Calculated properties

In the lab, GeS0.25Se0.75 (alloy, Pnma) shows a band gap of 1.27 eV (nanostructure, diffuse reflectance). According to r²SCAN+rVV10, ordered GeS0.25Se0.75 (space group Pm) (-0.5% [010] uniaxial strain) has a calculated electronic band gap of 1.0 eV.
At the GGA-PBEsol level, C40 TaSi2 (space group P6222) shows an average DOS within approximately ±0.2 eV of the Fermi level of 0.366 states/eV per atom.
At the GGA-PBE level, a 2D sheet of ReSSe (remark: doubtful) shows an average DOS within approximately ±0.2 eV of the Fermi level of 1.089 states/eV per atom and a max. atomic spin moment ms of 0.483 μ_B.
According to MACE-MPA-0 (machine-learned potential), MoRe2O9 (space group P4/mmm) has a lowest q = 0 optical phonon frequency ν_opt (minus sign if imaginary) of -130.1 cm^-1.
According to LDA, Li2SnMoO6 (space group R-3) (-4.5% biaxial strain in the (0001) plane, other dimensions held) has an energy relative to the unstrained structure of 48.51 meV per atom and an average of the two in-plane principal stresses (tension taken as positive) of -17.77 GPa.
At the PET-MAD-S 1.6 (machine-learned potential) level, TiNbAl6 (space group C2/m) (-2.4% biaxial strain parallel to (100)) shows an energy relative to the unstrained structure of 15.58 meV per atom and an average of the two in-plane principal stresses (tension taken as positive) of -7.034 GPa.
At the MACE-MPA-0 (machine-learned potential) level, ordered Ge0.9375Si0.0625 (space group Pm) (-4.5% [010] uniaxial strain) shows a volume per atom of 23 Å³ per atom.
As measured, unstrained BaZnF4 (Cmc21) has a volume of 14.93 Å³/atom (290 K, diffraction). At the GGA-PBEsol level, BaZnF4 (space group Cmc21) (+1% [100] uniaxial strain) shows a volume per atom of 15 Å³ per atom.
According to PBE+D3(BJ), SnCdO2 (space group P4mm) (at the lattice parameters of SnZnO2) has a calculated Eg^dir of 0.967 eV.
According to HSE, ordered Ge0.5Si2.5N4 (space group I-4) has a calculated electronic band gap of 5.1 eV.
According to rev-vdW-DF2, WTiS3Te (space group P3m1) has a volume per atom of 20 Å³ per atom.
At the GGA-PBE level, ordered Pt2Ge0.5Si0.5 (space group P-6) (remark: doubtful: it includes the strain energy of another functional's geometry) shows an E_form of -0.5 eV atom⁻¹.